Calculated properties

DFT-r2SCAN gives PtCuAl (space group Imma) a length of lattice vector a of 4.707 Å, a unit-cell edge length b of 5.203 Å, a unit-cell parameter c of 6.562 Å, a calculated density of 11.81 g/cm^3 and a ⟨dNN⟩ of 2.491 Å.

DFT-HSE06 gives Tl2MnSiTe4 (space group I-42m) a length of lattice vector a of 8.577 Å, a unit-cell parameter c of 6.982 Å, a calculated density of 6.481 g/cm^3 and a ⟨dNN⟩ of 2.803 Å.

DFT-HSE06 predicts that CsY2TlTe4 (space group P-6m2) has a length of lattice vector a of 4.478 Å, a unit-cell parameter c of 17.11 Å, a calculated density of 5.733 g/cm^3, a ⟨dNN⟩ of 3.236 Å, a d_min(Tl–first shell) of 3.504 Å and a maximum first-shell Tl–neighbour separation r_max of 3.504 Å.

DFT-PBEsol predicts that gamma′-TiCo3 (uniaxial strain ∥ [111]: +0.8%) has a length of lattice vector a of 3.558 Å, a calculated density of 8.280 g/cm^3, a ⟨dNN⟩ of 2.508 Å, a d_min(Ti–first shell) of 2.508 Å, a maximum first-shell Ti–neighbour separation r_max of 2.524 Å and an avg. transverse strain εT of -0.188 %. In experiments on unstrained TiCo3 (Pm-3m), a = 3.571 Å (diffraction).

DFT-HSE06 gives Ca2SiS4 (calcium thiosilicate) (space group P21/m) a length of lattice vector a of 6.449 Å, a unit-cell edge length b of 6.600 Å, a unit-cell parameter c of 7.728 Å, a calculated density of 2.505 g/cm^3, a ⟨dNN⟩ of 2.315 Å and a lattice angle β of the conventional cell of 107.6 deg.

DFT-r2SCAN predicts that Ir2InB (space group Cmcm) (uniaxial strain ∥ [010]: +1%) has a length of lattice vector a of 2.912 Å, a unit-cell edge length b of 13.24 Å, a unit-cell parameter c of 5.762 Å, a calculated density of 15.25 g/cm^3, a ⟨dNN⟩ of 2.368 Å and a d_min(In–first shell) of 2.883 Å.

DFT-PBEsol gives Ga3AsTe3 (space group R3m) a length of lattice vector a of 10.03 Å, a unit-cell parameter c of 6.304 Å, a calculated density of 6.053 g/cm^3, a ⟨dNN⟩ of 2.839 Å, a d_min(Ga–first shell) of 3.042 Å and a maximum first-shell Ga–neighbour separation r_max of 3.316 Å.

DFT-r2SCAN predicts that Cd2Ge3O8 (space group C2/m) has a length of lattice vector a of 10.90 Å, a unit-cell edge length b of 5.856 Å, a unit-cell parameter c of 4.948 Å, a calculated density of 6.365 g/cm^3, a ⟨dNN⟩ of 1.935 Å and a lattice angle β of the conventional cell of 109.5 deg.

DFT-PBEsol predicts that Sc3HfCo4 (space group Pmmm) (biaxial ε∥ = -0.75%, (001) plane) has a length of lattice vector a of 3.072 Å, a unit-cell edge length b of 4.327 Å, a unit-cell parameter c of 8.782 Å, a calculated density of 7.811 g/cm^3, a ⟨dNN⟩ of 2.645 Å and a d_min(Hf–first shell) of 2.629 Å.

DFT-r2SCAN gives NiWSe4 (space group P2/c) (+0.75% uniaxial strain along [100]) a length of lattice vector a of 5.473 Å, a unit-cell edge length b of 6.966 Å, a unit-cell parameter c of 6.066 Å, a calculated density of 8.023 g/cm^3, a ⟨dNN⟩ of 2.422 Å and a d_min(Ni–first shell) of 2.404 Å.

r2SCAN+D3(BJ) gives S (sulphur) (space group P21/c) (biaxial ε∥ = +1%, (010) plane) a length of lattice vector a of 9.815 Å, a unit-cell edge length b of 7.618 Å, a unit-cell parameter c of 9.411 Å, a calculated density of 2.169 g/cm^3, a ⟨dNN⟩ of 2.002 Å and a d_min(S–first shell) of 1.973 Å. As measured, S (P21/c) has a = 9.68, b = 7.641, c = 9.409 Å (163 K, X-ray structure analysis, on the paper's own axes). As measured, unstrained S (monoclinic β, P21/c) has a density of 2 g/cm³.

DFT-HSE06 gives Cd5ZnS2Te4 (space group Cm) (biaxial ε∥ = -1.5%, (001) plane) a length of lattice vector a of 22.54 Å, a unit-cell edge length b of 4.365 Å, a unit-cell parameter c of 7.776 Å, a calculated density of 5.523 g/cm^3, a ⟨dNN⟩ of 2.604 Å and a d_min(Zn–first shell) of 2.344 Å.